formula, symmetry, system, functional, remark, result, experimental value
Li2PdH2, I4/mmm, -, DFT-PBEsol, -, cell volume per atom 10 A^3/atom, -
Sn7PbO8, Cm, -, DFT (LDA), doubtful: it relaxed to a cell whose proportions differ from the given one's by over 8%, E_form -1.4 eV/atom, -
GaAl2N3, Cm, -, DFT-r2SCAN, -, calculated E_g (direct) 3.949 eV, "GaAl2N3 (alloy, P63mc): band gap 4.87 eV (film, optical transmittance and reflectance)"
Ba3Si2, P43212, -, PBE+D3(BJ), -, bulk elastic modulus 34 GPa, -
In3GaN4, Pm, -, rev-vdW-DF2, -, cell volume per atom 15 A^3/atom, -
In2GaNAs2, P3m1, -, PET-MAD-S 1.6 (machine-learned potential), -, cell volume per atom 22 A^3/atom, -
GaB3As2Sb2, P3m1, at 12 GPa, r2SCAN+D3(BJ), -, calculated VBM–CBM gap 0.0 eV, -
TiMo2Ni9, R3m, "uniaxially strained by +1% along [0001], zero transverse strain", DFT (LDA), -, calculated VBM–CBM gap 0.0 eV, -
cubic perovskite BaMoO3, Pm-3m, -, DFT-PBEsol, -, bulk elastic modulus 200 GPa, -
anti-NiAs-type niobium(III) nitride, -, -, DFT-PBE, -, DOS near E_F (about ±0.2 eV) 0.205 states/eV per atom; average band velocity magnitude at E_F 4.502 10⁵ m/s, -
ordered GeS0.5Se0.5, R-3m, -, optB88-vdW, -, E_form -0.4 eV/atom, -
NbMoCN, R3m, -1% (0001) biaxial strain, PET-OMat-S (machine-learned potential), -, ΔE vs. the undeformed cell 3.253 meV/atom; average in-plane stress (tensile positive) -4.738 GPa, -
HfZrNbN3, I4mm, "(001)-plane biaxial strain: +3%, cell clamped out of plane", DFT-r2SCAN, -, calculated VBM–CBM gap 0.0 eV, -
Cd2ZnSe3, P3m1, -, DFT (LDA), -, cell volume per atom 25 A^3/atom, -
portlandite (CaH2O2), -, -, revTPSS, -, effective mass of electrons 0.47 m₀, -
iron palladium, R-3m, -, DFT-PBEsol, -, magnetic moment 1.6 μB/atom, "Fe0.5Pd0.5 (alloy, Fm-3m): saturation moment per atom 1.604 μB"
TiFeRuO5, P-1, -, PBE+U, -, cell volume per atom 11 A^3/atom, -
BaSr2Nb3O9, P4/mmm, -2.25% (001) biaxial strain, DFT-PBEsol, -, a-axis lattice constant 3.949 Å; lattice constant c 12.29 Å; ρ 6.371 g/cm³; average nearest-neighbor distance 2.153 Å; minimum first-shell coordination distance d_min of Sr 2.792 Å; distance from strontium to the furthest atom in its first coordination sphere 2.836 Å, -
2H-carborundum, P63mc, input structure: wurtzite (B4), DFT-r2SCAN, -, E_form -0.4 eV/atom, "SiC (phase not stated): formation enthalpy -65.3 kJ/mol (298 K, marked uncertain)"
Hf3Ge3N8, R3, -, SevenNet-0 (machine-learned potential), without LO-TO splitting, maximum zone-center phonon frequency (no LO-TO splitting) 766 cm-1, -
chalcopyrite CGSe, I-42d, -1.6% (001) biaxial strain, DFT (LDA), -, cell volume per atom 21 A^3/atom, "unstrained CuGaSe2 (I-42d): volume 21.76 Å³/atom (293 K, diffraction)"
ordered NiP0.5As0.5, Amm2, -1% (001) biaxial strain, DFT-PBEsol, -, distance from phosphorus to the furthest atom in its first coordination sphere 2.364 Å; perpendicular strain ε_⊥ along the (001) normal 1.136 %, -
4H-ZnS, P63mc, "+1.5% biaxial strain in the (0001) plane, other dimensions held", PET-MAD-S 1.6 (machine-learned potential), -, ΔE vs. the undeformed cell 4.808 meV/atom; average in-plane stress (tensile positive) 2.540 GPa, -
ordered Mg0.6Zn0.4O, R-3m, -, PET-OMAD-S+D3(BJ) (machine-learned potential), -, cell volume per atom 9 A^3/atom, -
NiCu2O4, I41/a, -, DFT-PBEsol, -, DOS near E_F (about ±0.4 eV) 0.490 states/eV per atom, -
Sr2GeMnO6, P-3m1, at 6 GPa, DFT-PBEsol, not the ground state, direction-averaged hole mass m_h (harmonic mean) 2.622 m₀; highest spin moment of any atom 2.340 Bohr magnetons, -
Hf2Sn2S7Se, Cm, -, HSE06@PBE, -, calculated E_g (direct) 0.920 eV, -
tetragonal zirconium oxide sulfide, -, +2% (001) biaxial strain, DFT-PBE, without LO-TO splitting, maximum zone-center phonon frequency (no LO-TO splitting) 525 cm-1, -
stannous selenide, -, "sheet, -0.75% in-plane biaxial strain", WC, -, electron affinity χ 3.6 eV, -
NbW2MoSe8, P3m1, -2.4% biaxial strain in the (0001) plane, PBE+D3(BJ), -, ΔE vs. the undeformed cell 16.91 meV/atom; average in-plane stress (tensile positive) -5.665 GPa, -
VMo2Si6, Fmmm, -1.5% biaxial strain in the (100) plane, DFT-PBE, -, cell volume per atom 13 A^3/atom, -
Ag2CdGeSe4, I-42m, -, HSE03, -, calculated E_g (direct) 0.546 eV, -